Computed values

stannite Cu2CdSnSe4 (+3% uniaxial strain along [110]) was studied in PBEsol, where its cell volume per atom equals 24.3 A^3/atom. Experiment gives unstrained Cu2CdSnSe4 (I-42m) a volume of 24.26 Å³/atom (diffraction). Within HSE06@PBE, PbZn3Se2Te2 (space group Cm) is found to have a calculated lowest direct bandgap of 2.038 eV. Within PBE, CuPb4Se4S4 (space group R3m) (-1.2% biaxial strain in the (0001) plane) is found to have a lattice parameter a of 7.921 Å, a c-axis length of 19.55 Å, a theoretical density of 6.269 g/cm^3, a nearest-neighbor distance averaged over all atoms of 2.589 Å, a shortest Se nearest-neighbour distance of 2.448 Å and a longest center-to-vertex distance in the Se coordination polyhedron of 2.830 Å. hcp Ru (space group P63/mmc) (at 8 GPa) was studied in PBEsol, where its lattice parameter a equals 2.672 Å, its c-axis length equals 4.215 Å, its theoretical density equals 12.88 g/cm^3, its nearest-neighbor distance averaged over all atoms equals 2.611 Å, its shortest Ru nearest-neighbour distance equals 2.611 Å and its longest center-to-vertex distance in the Ru coordination polyhedron equals 2.672 Å. When Ru (hcp, P63/mmc) at ambient pressure is measured, a = 2.7, c = 4.28 Å (298 K). When Ru (hexagonal, P63/mmc) at ambient pressure is measured, the density is 12.41 g/cm³ (293 K). BaCuB2O5 (space group C2) (+4.5% biaxial strain in the (001) plane) was studied in PBE, where its lattice parameter a equals 6.786 Å, its cell parameter along the b axis equals 9.670 Å, its c-axis length equals 3.911 Å, its theoretical density equals 3.946 g/cm^3, its nearest-neighbor distance averaged over all atoms equals 1.597 Å and its shortest Cu nearest-neighbour distance equals 1.984 Å. When BaCuB2O5 (C2) is measured, a = 6.485, b = 9.165, c = 3.971 Å (on the paper's own axes). B2 CoHf was studied in MACE-MPA-0 (machine-learned potential) (remark: not the ground state; without LO-TO splitting), where its highest Γ-point phonon frequency equals 132 cm⁻¹. Within r²SCAN, TaMoCSi (space group R3m) (+1.6% biaxial strain in the (0001) plane, other dimensions held) is found to have a nearest-neighbor distance averaged over all atoms of 2.295 Å, a shortest Mo nearest-neighbour distance of 2.127 Å and a longest center-to-vertex distance in the Mo coordination polyhedron of 2.127 Å. Within GFN1-xTB (tight binding), Si2CGe (space group P-4m2) (+1% biaxial strain in the (001) plane) is found to have a lowest ω_opt(Γ) (< 0 if imaginary) of 156.0 cm⁻¹. HfZr2WF12 (space group R-3m) (-0.75% uniaxial strain along [1-100]) was studied in optB88-vdW, where its mean density of states in a window of roughly ±0.4 eV centred on EF equals 0.514 states/eV per atom. Within LDA, Fe3NiB2 (space group Fmm2) (+2% biaxial strain in the (001) plane) is found to have a longest center-to-vertex distance in the Fe coordination polyhedron of 2.658 Å and an εzz (z normal to the (001) plane) of -1.889 %. Within Stillinger-Weber (force field), Cd7S5Se2 (space group R3m) (-4.5% biaxial strain in the (0001) plane) is found to have a total energy per atom referenced to zero strain of 45.27 meV/atom and an average in-plane stress (σxx + σyy)/2 (tensile > 0) of -6.579 GPa. Within LDA, CoFe (space group R-3m) is found to have a calculated electronic band gap of 0.00 eV. In experiments on CoFe (phase not stated), the band gap is 0 eV (metallic, no gap). Li2N2S3O3 (space group C2) (+2% uniaxial strain along [100]) was studied in r2SCAN0+D4, where its calculated electronic band gap equals 2.22 eV. Within r²SCAN, ordered Mg0.25Zn0.75O (space group P3m1) (-1% biaxial strain in the (0001) plane) is found to have an εzz (z normal to the (0001) plane) of 1.015 %. Within WC, VSnTe4 (space group P-3m1) is found to have a net magnetic moment μ of 0.23 μB/atom. Within LDA, B2NP (space group Amm2) is found to have a cell volume per atom of 12.0 A^3/atom. MoSn2 (space group I4/mmm) was studied in PBE, where its lowest ω_opt(Γ) (< 0 if imaginary) equals 134.4 cm⁻¹. SrSnI2 (space group P-3m1) was studied in PBEsol, where its theoretical density equals 5.080 g/cm^3, its nearest-neighbor distance averaged over all atoms equals 3.356 Å, its lattice parameter a equals 4.133 Å, its c-axis length equals 10.17 Å and its Sn-site bond length averaged over the 6 nearest neighbours equals 3.778 Å. Within PBEsol, ScYAl2O6 (space group R3) is found to have a calculated lowest direct bandgap of 4.594 eV. Within r²SCAN, FeAs2S4 (space group Pnma) (at 3 GPa) (remark: doubtful) is found to have a lattice parameter a of 10.68 Å, a cell parameter along the b axis of 3.444 Å, a c-axis length of 13.39 Å, a theoretical density of 4.502 g/cm^3, a nearest-neighbor distance averaged over all atoms of 2.257 Å and an average As-site bond length (first coordination sphere) of 2.705 Å. GeC (space group P63/mmc) was studied in WC, where its ΔHf equals 1.28 eV per atom. AlBN2 (space group P3m1) (-2% biaxial strain in the (0001) plane) was studied in GW (G₀W₀@PBE), where its calculated lowest direct bandgap equals 6.778 eV. FeCu2PtNi4 (space group P4mm) was studied in PBE, where its mean density of states in a window of roughly ±0.2 eV centred on EF equals 0.863 states/eV per atom, its spin polarization ratio near the Fermi energy equals -50.26 % and its maximum local spin moment equals 2.887 μ_B. Ti12In2TlSn (space group P-6m2) was studied in LDA, where its calculated electronic band gap equals 0.00 eV.